Computed values

Calculations on the (1 0 0) Ir2FeW surface (No. 139) (5.7 Å film) with PBEsol yield a work function of 5.06 eV.
Calculations on the (11-20) La3N2S surface (No. 164) (9.5 Å film) with r2SCAN+SOC yield a work function of 2.03 eV.
Calculations on a neutral vacancy (site 3 of 4) in P (No. 38) (24-atom cell) with r2SCAN+rVV10 yield a theoretical widest gap near the Fermi level of 0.534 eV and a theoretical gap between filled and empty levels of 0.198 eV. When undoped P (orthorhombic black phosphorus (A17), Cmce) is measured, the band gap is 0.35 eV.
With HISS, we obtain for the (11-20) MnYC2 surface (No. 194) (6.7 Å film) (remark: doubtful: it includes the strain energy of another functional's geometry) a surface energy of 1.93 J/m2.
Calculations on the (100) surface of WCo2Pt (I-4m2) (3.7 Å film) with EAM (force field) yield a surface energy of 2.45 J/m2.
With r2SCAN, we obtain for the (1 1 0) NaCl-type GaTe surface (8.2 Å film) a surface energy of 0.29 J/m2.
With r2SCAN, we obtain for a tin atom occupying an indium lattice site (site 2 of 6) in In6NP4As (No. 156) (1 in 18) a lattice constant a of 4.107 Å, a lattice constant c of 20.20 Å, a mean distance from the doped site to its 4 nearest neighbours of 2.530 Å and a change in volume per atom of 0.743 %.
With EV93, we obtain for a nitrogen atom occupying an oxygen lattice site (next to 1 Cd, 2 Mg and 1 Sn) in Sn2CdMg3O8 (No. 44) (1 in 16) a net spin moment of the cell of 0.998 μB and a largest spin moment on one atom of 0.543 μB.
With r2SCAN, we obtain for the (001) surface of RbNaCdO2 (C2/c) (7.2 Å film) a surface energy of 0.56 J/m2.
Calculations on neutral interstitial thorium in SnThRb2S4 (No. 10) (32-atom cell) with PBEsol yield a theoretical widest gap near the Fermi level of 0.640 eV and a theoretical gap between filled and empty levels of 0.640 eV.
With r2SCAN, we obtain for a molybdenum atom occupying a tantalum lattice site in NbTaK2O6 (No. 8) (1 in 4) (remark: doubtful: the moment doesn't fit the electron count, so bands are partly filled on this k-mesh) a net spin moment of the cell of 0.556 μB and a largest spin moment on one atom of 0.221 μB.
Calculations on a ruthenium atom occupying an iridium lattice site in Ga2Ir2LaSr (No. 164) (1 in 8) with r2SCAN+SOC yield a density of states within about 0.4 eV of the Fermi level of 0.558 states/eV per atom.
Calculations on the (0 0 1) Cu2Ac2O5 surface (No. 12) (9.8 Å film) with r2SCAN yield a mean distance to the nearest neighbour of 2.015 Å, a distance between the film's outermost nuclei of 7.368 Å and a shortest distance between two atoms of 1.835 Å.
Calculations on a neutral molybdenum antisite on the gallium site in GaMoO4 (No. 109) (36-atom cell) with PBEsol (remark: doubtful) yield a density of states within about 0.4 eV of the Fermi level of 0.431 states/eV per atom, a spin polarisation near the Fermi level of 2.85 %, a net spin moment of the cell of 1.008 μB and a largest spin moment on one atom of 0.708 μB.
Calculations on the (110) surface of chalcopyrite AgInSe2 (I-42d) (4.3 Å film) with PBEsol yield an electron affinity of 4.04 eV.
Calculations on HfZr3Pd2 (P4mm) with r2SCAN yield a lattice constant a of 3.310 Å and a lattice constant c of 10.86 Å.
Calculations on LiNaTe (No. 129) with PBEsol (remark: doubtful) yield a mean electron effective mass of 0.20 m_e.
With PBEsol, we obtain for Pd5S2 (C2/c) a lowest optical phonon at the zone centre (negative if imaginary) of 59.83 cm⁻¹.
Calculations on the (100) surface of Au2Ag (Pnma) (5.8 Å film) with vdW-DF-C09 yield a surface energy of 1.64 J/m2.
With vdW-DF2, we obtain for a neutral missing oxygen atom (site 1 of 6) in VNbO5 (No. 5) (28-atom cell) a theoretical widest gap near the Fermi level of 0.952 eV and a theoretical gap between filled and empty levels of 0.633 eV.
With r2SCAN, we obtain for Ge5Si (P21/m) a mean electron effective mass of 0.12 m_e.
Calculations on a titanium atom occupying a scandium lattice site in Rh2ZrSc (No. 123) (1 in 8) with HSE06 yield a substitution energy of 0.92 eV.
With r2SCAN, we obtain for a neutral In-on-Al antisite (next to 4 Sb) in In2AlPSb2 (P3m1) (48-atom cell, from the pure elements) a formation energy of 0.15 eV.
Calculations on a calcium atom occupying a palladium lattice site (site 3 of 3) in vysotskite (PdS) (No. 84) (1 in 16) with HSE06 yield a substitution energy of -2.22 eV.